DFT results

- Ba2CuP2O8 (001) surface (C2/m, No. 12), 13.2 Å thin film: HSE (remark: not the ground state) mean nearest-neighbour (NN) spacing 1.732 Å, slab thickness between the outermost nuclei 11.15 Å, separation of the closest pair of atoms 1.506 Å
- Ag3AuSb4Te4 (Cm): r²SCAN E_form -0.03 eV per atom
- FrCuAs (010) surface (C2/m, No. 12), 4.1 Å thin film: r²SCAN mean nearest-neighbour (NN) spacing 2.710 Å, slab thickness between the outermost nuclei 2.948 Å, separation of the closest pair of atoms 2.261 Å
- 3R-TaS2: rev-vdW-DF2 mean atomic volume 19.3 Å³/atom [experiment: TaS2 (Fmm2): volume 35.06 Å³/atom (diffraction)]
- MgGa2Te4 (C2): GGA-PBEsol hole conductivity effective mass (directional harmonic mean) 0.274 m₀
- VPd6Au2 (C2/m, No. 12): r²SCAN (remark: doubtful: it includes the strain energy of another functional's geometry) E_form -0.17 eV per atom
- Co, (0001)-cut slab, ~15 Å thick, outermost Co replaced by Cu: HSE DOS near EF (about ±0.2 eV) 0.212 states/eV per atom, maximum atom-resolved spin moment 2.132 Bohr magnetons
- SrTiPd6 (P4/mmm, No. 123), neutral vacant Pd site (next to 8 Pd and 4 Sr), 32-atom supercell, elemental reference states: r²SCAN formation enthalpy 0.54 eV
- inverse Heusler Fe2NiGa (110) surface, 6.0 Å thin film: HSE calculated electronic band gap 0.00 eV
- CuMn4GaSe8 (I-4m2, No. 119), neutral vacant Mn site, 28-atom host supercell: r²SCAN DOS near EF (about ±0.4 eV) 0.384 states/eV per atom, degree of spin polarisation around EF 84.46 %, total spin moment per cell 24.99 Bohr magnetons, maximum atom-resolved spin moment 4.103 Bohr magnetons
- Sr3Lu4O9 (R32, No. 155): SevenNet-l3i5 (machine-learned potential) elastic constant C44 43.60 GPa, largest normal-mode wavenumber at the simulation cell's Brillouin-zone center 655.3 1/cm, polycrystalline Poisson's ratio ν (Hill average) 0.290, vL (polycrystal) 5.080 km/s, transverse elastic wave velocity in the polycrystal 2.763 km/s, elastic Debye temperature θD 368.3 K
- CsPSSe2 (110) surface (Immm, No. 71), 22.7 Å thin film: GGA-PBEsol E_vac − E_VBM 4.79 eV
- Fe2P2O7, (010)-cut slab, ~12 Å thick, outermost Fe replaced by Sn: GGA-PBEsol magnetic moment 0.48 Bohr magnetons per atom
- HfW3Pd4Si4 (Pm, No. 6): SevenNet-0 (machine-learned potential) mean atomic volume 14.9 Å³/atom
- RbCu2I3 (100) surface (Pnma, No. 62), 13.9 Å thin film: r²SCAN conduction band minimum below the vacuum level 1.87 eV
- V3Mn2ReCo3Pt3 (P-1, No. 2): r²SCAN (remark: doubtful) E_form -0.35 eV per atom
- V4MnMo3 (Im-3m): r²SCAN DOS near EF (about ±0.4 eV) 0.676 states/eV per atom, ΔH_mix relative to VMo (Pm-3m) and VMn (Pm-3m) 45.12 meV/atom
- Cu11Sb3 (Pm, No. 6), neutral Cu on the Sb site (site 1 of 3), supercell of 28 atoms, under copper-rich conditions: r2SCAN+SOC (remark: doubtful: it includes the strain energy of another functional's geometry) formation enthalpy 0.35 eV
- TaCo3 (100) surface (I4/mmm, No. 139), 5.4 Å thin film: GGA-PBEsol magnetic moment 0.64 Bohr magnetons per atom
- Ru5Ir (10-10) surface (P-62m, No. 189), 4.0 Å thin film: GGA-PBEsol surface energy per unit area 3.59 J m-2
- trirutile MgBi2O6, Ir-for-Bi substitution, sublattice concentration 1/8: LDA (remark: doubtful) total spin moment per cell 0.446 Bohr magnetons, maximum atom-resolved spin moment 0.223 Bohr magnetons
- ordered Sn0.2Si0.8C (R3m, No. 160), P-for-Si substitution (site 1 of 4), 25% P doping: r²SCAN lattice constant a 3.189 Å, unit cell dimension c 38.59 Å, doped-site bond distance d_avg, averaged over the 4 nearest neighbours 1.887 Å, relative variation of the volume per atom -0.727 %
- Zn3BPO7 (Cm), Cd substituting for Zn (site 1 of 3), 1 in 12: GGA-PBEsol calculated largest eigenvalue gap in the neighborhood of the Fermi level 3.163 eV, calculated highest occupied to lowest unoccupied eigenvalue gap 3.163 eV
- Y6In5Ga (010) surface (Cmmm, No. 65), 15.6 Å thin film: r²SCAN work function 3.82 eV